DFT results

Within r2SCAN, Na2ScBiSe2S2 (P2/m) (+0.5% biaxial strain in the (001) plane) is found to have a volume of 23.7 Å³/atom.

Au₂InBi (#123) (-2.25% [100] uniaxial strain) was studied in HSE06 (remark: doubtful: the k-mesh, or the interpolation on it, may be too coarse), where its volume equals 24.7 Å³/atom.

Ti₃Co₁₃ (#187) (4 GPa) was studied in MACE-MPA-0 (machine-learned potential), where its volume equals 11.3 Å³/atom.

C₂₄H₁₈N₆ (#2) (1.5 GPa) was studied in r2SCAN+D3(BJ), where its volume equals 8.8 Å³/atom. When C24H18N6 (P-1) at ambient pressure is measured, the volume is 10.20 Å³/atom (298 K, diffraction).